First-principles data

MACE-MPA-0 (machine-learned potential) gives indium aluminum phosphide (In₄AlP₅) [R3m] a mean atomic volume of 25 Å³ per atom. DFT (PBE) predicts that hafnium tantalum silicide (HfTaSi) [Amm2] (uniaxial strain ε = -3% along [010]) has a mean atomic volume of 17 Å³ per atom. DFT (LDA) predicts that MgHg₂SeTe₂ [P3m1] has a mean atomic volume of 31 Å³ per atom. RPBE predicts that scandium titanium nitride (Sc₃TiN₄) [Pm-3m] has a mean atomic volume of 11 Å³ per atom. DFT (PBE) predicts that lanthanum bismuth lutetium oxide (LaBiLu₂O₆) [Pm] has a mean atomic volume of 15 Å³ per atom. DFT (PBEsol) gives zinc titanium bromide (ZnTiBr₆) [R-3] a mean atomic volume of 25 Å³ per atom. optB88-vdW gives NaYAsBr [P4/mmm] a mean atomic volume of 25 Å³ per atom. CHGNet 0.3.0 (machine-learned potential) gives vanadium cobalt germanide (VCo₂Ge) [Fm-3m] (pressurized to 8 GPa) a mean atomic volume of 12 Å³ per atom. PET-OMAD-S (machine-learned potential) gives BeCdNCl [P3m1] (pressurized to 20 GPa) a mean atomic volume of 14 Å³ per atom. PET-OMAD-S (machine-learned potential) predicts that Pt₃Hg intermetallic [Pm-3m] (-0.8% (111) biaxial strain) has a mean atomic volume of 16 Å³ per atom. rev-vdW-DF2 gives Ti₂SiTe₆ [C2/m] (+2% (001) biaxial strain) a mean atomic volume of 29 Å³ per atom. PET-OMAD-S (machine-learned potential) predicts that PdIn2Si2 [P-3m1] has a mean atomic volume of 20 Å³ per atom. rigid-ion Morse (force field) gives barium strontium titanium oxide (BaSrTi₂O₆) [I4mm] (+1% (100) biaxial strain) a mean atomic volume of 13 Å³ per atom. When HfZn2 (Fd-3m) is measured, the volume is 16.34 Å³/atom (diffraction). DFT (PBEsol) predicts that cubic Laves phase HfZn₂ has a mean atomic volume of 16 Å³ per atom. As measured, unstrained LiLa2RuO6 (P21/c) has a volume of 12.20 Å³/atom (diffraction). DFT (PBE) predicts that double perovskite LiLa₂RuO₆ (-0.75% (010) biaxial strain) has a mean atomic volume of 13 Å³ per atom. DFT (LDA) gives ZrTiO4 [P-4m2] (at 10 GPa) a mean atomic volume of 10 Å³ per atom. DFT (PBEsol) gives hafnium titanium nitride (HfTiN₂) [P4/mmm] (+1.5% (001) biaxial strain) a mean atomic volume of 11 Å³ per atom. PET-MAD-S 1.6 (machine-learned potential) gives Ti₆IrAu intermetallic [Pm-3] (uniaxial strain ε = -1.5% along [001]) a mean atomic volume of 16 Å³ per atom. PET-OMat-S (machine-learned potential) gives strontium barium rhodium oxide (SrBaRhO₄) [I4mm] (-2.4% (001) biaxial strain) a mean atomic volume of 14 Å³ per atom. SevenNet-0 (machine-learned potential) gives CoNb3S6 [P6322] (+1.5% biaxial strain in the (0001) plane) a mean atomic volume of 17 Å³ per atom. DFT (r2SCAN) predicts that Si11GeN16 [P1] (-2% uniaxial strain along [001]) has a mean atomic volume of 10 Å³ per atom. revPBE+D3 predicts that Zn₂SSe [P3m1] (+1.5% (0001) biaxial strain) has a mean atomic volume of 21 Å³ per atom. As measured, Ti (Im-3m) has a volume of 17.68 Å³/atom (298 K, diffraction). EAM (force field) gives body-centered cubic Ti a mean atomic volume of 18 Å³ per atom. DFT (PBEsol) predicts that SiZrCN [P4/mmm] has a mean atomic volume of 11 Å³ per atom. DFT (PBEsol) predicts that barium calcium niobium oxide (BaCaNb₂O₆) [P4/mmm] has a mean atomic volume of 13 Å³ per atom. MACE-MPA-0 (machine-learned potential) gives strontium niobium tin oxide (Sr₂NbSnO₆) [I4/m] a mean atomic volume of 14 Å³ per atom. PET-MAD-S 1.6 (machine-learned potential) predicts that B20 CoSi has a mean atomic volume of 10 Å³ per atom. As measured, GaP (F-43m) has a volume of 20.24 Å³/atom (diffraction). PBEsol+D3(BJ) gives 3C-GaP a mean atomic volume of 20 Å³ per atom. PET-MAD-S 1.6 (machine-learned potential) predicts that Ge2Sn [P3m1] (-0.75% biaxial strain in the (0001) plane) has a mean atomic volume of 27 Å³ per atom. DFT (r2SCAN) gives potassium sodium gallium telluride (KNaGa₂Te₄) [I422] a mean atomic volume of 31 Å³ per atom. PET-OMat-S (machine-learned potential) predicts that lithium scandium fluoride (LiScF₄) [R-3m] has a mean atomic volume of 12 Å³ per atom. DFT (PBE) predicts that CsTlTiCl6 [P3m1] has a mean atomic volume of 33 Å³ per atom.